r²SCAN+SOC gives BaSrAg$_{2}$Ga$_{2}$ [P$\bar{3}$m1] a cell volume per atom of 27.6 Å³ per atom.
GW (G0W0@r²SCAN) predicts that Ga$_{2}$Al$_{3}$N$_{5}$ [R3m] (-3.6% biaxial strain in the (0001) plane) has a calculated smallest direct gap of 4.682 eV. Measurements on Al0.6Ga0.4N (alloy, wurtzite, P63mc) find a band gap of 4.72 eV (film, 295 K, optical transmission).
HISS+SOC gives CdAu$_{2}$Al [Cm] an average DOS within approximately ±0.2 eV of the Fermi level of 0.201 states/eV per atom and a mean carrier speed at the Fermi energy of 12.09 10⁵ m/s.
DFT (PBEsol) gives LaRuRh$_{2}$B [P4/mmm] a cell volume per atom of 15.0 Å³ per atom.
HSE12 gives Ca2TaO4 [I4/mmm] (at 2 GPa) a cell volume per atom of 13.2 Å³ per atom.
DFT (r2SCAN) predicts that In$_{3}$BP$_{3}$As [Amm2] has an average electron effective mass of 0.08 mₑ.
DFT (r2SCAN) predicts that 2H-silver aluminate has an average κ$_{L}$ at 300 K of 43.65 W/m-K, a lattice thermal conductivity κ$_{⊥}$ (normal to c) at 300 K of 46.88 W/m-K, a c-axis lattice thermal conductivity at 300 K of 37.19 W/m-K and a mean phonon thermal conductivity κ$_{ph}$ at 300 K, excluding phonon-isotope scattering of 44.22 W/m-K.
DFT (PBEsol) predicts that TaW$_{4}$Ru [Cmm2] has a ΔH$_{f}$ of 0.02 eV per atom.
DFT (PBEsol) gives Ag$_{3}$CuAu$_{2}$Sn$_{2}$ [Amm2] an elastic Debye temperature θ$_{D}$ of 173.8 K.
MACE-MPA-0 (machine-learned potential) gives Ru$_{2}$Ga$_{3}$ [I4/mmm] (-0.75% uniaxial strain along [100]) a softest optical mode frequency at q = 0 (negative if unstable) of 96.01 1/cm.
r²SCAN+rVV10 gives CoTeI [Pmmn] a maximum first-shell bond length around iodine of 2.590 Å.
DFT (PBEsol) gives NaAlSe2 [C2/c] (-0.8% biaxial strain in the (001) plane) a softest optical mode frequency at q = 0 (negative if unstable) of 65.93 1/cm.
DFT (r2SCAN) predicts that InGaAl2O6 [R-3] (uniaxially strained by -0.5% along [0001]) has a total energy per atom referenced to zero strain of 0.225 meV per atom and a uniaxial tensile stress (negative in compression) of -1.380 GPa.
DFT (r2SCAN) predicts that Pb$_{3}$GeS$_{3}$Se [Pmmm] has a cell volume per atom of 25.7 Å³ per atom.
MS0 gives Ga$_{5}$NP$_{3}$As [R3m] (remark: doubtful: it includes the strain energy of another functional's geometry) a ΔH$_{f}$ of -0.26 eV per atom.
TPSS predicts that ZrRh$_{2}$Li [P4/mmm] (+3.6% shear strain between [110] and [001]) has an average DOS within approximately ±0.2 eV of the Fermi level of 0.456 states/eV per atom, a mean carrier speed at the Fermi energy of 5.050 10⁵ m/s, a total energy per atom referenced to zero strain of 4.415 meV per atom and a σ$_{shear}$ of 2.628 GPa.
r²SCAN+SOC gives Cs$_{4}$TlCl$_{5}$ [I4] (+2.4% uniaxial strain along [100], other dimensions held) a total energy per atom referenced to zero strain of 2.004 meV per atom and a uniaxial tensile stress (negative in compression) of 0.624 GPa.
hybrid DFT (HSE06) gives Ti$_{3}$Mo$_{2}$Ge$_{3}$C$_{8}$ [P3m1] (on the lattice of Ti3Mo2Si3C8) a calculated band gap of 0.00 eV.
DFT (r2SCAN) predicts that Nb$_{3}$Ru [Fm$\bar{3}$m] has a B$_{0}$ of 217 GPa.
optB88-vdW predicts that Fe$_{2}$Co$_{3}$Sn [P$\bar{3}$m1] has a magnetic moment per atom of 1.66 μB/atom.
HSE06+D3(BJ) predicts that Sc3AsS2Se4 [Cm] (+1.5% uniaxial strain along [010]) has a calculated smallest direct gap of 1.578 eV, a total energy per atom referenced to zero strain of 1.664 meV per atom and a uniaxial tensile stress (negative in compression) of 1.633 GPa.
r²SCAN+rVV10 predicts that 2H-molybdenum ditelluride (+1% uniaxial strain along [11-20], other dimensions held) (remark: without LO-TO splitting) has a highest Γ-point phonon frequency of 291 1/cm. Experiment gives unstrained MoTe2 (P63/mmc) a highest zone-centre phonon of 290 cm⁻¹ (micro-Raman).
DFT (r2SCAN) predicts that In$_{2}$Al$_{2}$AsSb$_{3}$ [Pmm2] has a ΔH$_{f}$ of -0.29 eV per atom.
PET-MAD-S 1.6 (machine-learned potential) predicts that Co$_{3}$Si [P6$_{3}$/mmc] (+2.4% uniaxial strain along [0001], other dimensions held) (remark: without LO-TO splitting) has a highest Γ-point phonon frequency of 349 1/cm.
PET-OMAD-S+D3(BJ) (machine-learned potential) predicts that Ca$_{2}$CuO$_{2}$I [R$\bar{3}$m] (remark: without LO-TO splitting) has a highest Γ-point phonon frequency of 651 1/cm.
optPBE-vdW gives Ge2Nb2O7 [C2/m] (remark: without LO-TO splitting) a highest Γ-point phonon frequency of 798 1/cm.
rev-vdW-DF2 predicts that Ga$_{2}$Sb [P6$_{3}$/mmc] has an average DOS within approximately ±0.4 eV of the Fermi level of 0.392 states/eV per atom and a highest phonon frequency at q = 0 for the cell used in the calculation of 133.4 1/cm.
DFT (PBEsol) predicts that Li$_{4}$Zn$_{4}$AsP$_{3}$ [Cm] has a ΔH$_{f}$ of -0.52 eV per atom.
DFT (r2SCAN) predicts that KLi$_{2}$P [Pmmn] has a ΔH$_{f}$ of -0.67 eV per atom.
BEEF-vdW gives HfPtAu$_{2}$ [P4/mmm] a cell volume per atom of 18.4 Å³ per atom.
DFT (PBEsol) predicts that Ag$_{2}$HgGeSe$_{4}$ [I$\bar{4}$2m] (remark: without LO-TO splitting) has a highest Γ-point phonon frequency of 259 1/cm.
DFT (r2SCAN) gives LaFeAl4Ge2 [R-3m] a cell volume per atom of 19.5 Å³ per atom.